DFT results

## TiFe40Zn7 (Cm, monoclinic)
r2SCAN results
heat of formation: -0.01 eV/atom

## SiO2 (I4/m)
r2SCAN results
volume per atom: 19.4 Å^3/atom
measured: SiO2 (P3221): volume 12.56 Å³/atom (diffraction)